Computed values

[rev-vdW-DF2] HfPtS4 (P2/m), 2D sheet, number of layers: 1: ionization potential = 6.11 eV
[LDA] (010) MgZn2O3 surface (Imm2), 19.4 Å thick film: calculated smallest direct gap = 1.581 eV [observed: MgZn2O3 (alloy, P63mc): band gap 3.99 eV (film, optical transmission)]
[MACE-MPA-0 (machine-learned potential)] CoCuAl (I4mm): elastic constant C44 = 112.7 GPa, Poisson's ratio (Hill average) = 0.314, longitudinal speed of sound in a polycrystal = 5.813 km/s, transverse speed of sound in a polycrystal = 3.028 km/s, elastic Debye temperature = 442.9 K
[PBEsol] (100) CoNiGeSi surface (P2_1), 13.5 Å thick film: surface energy = 1.40 J/m2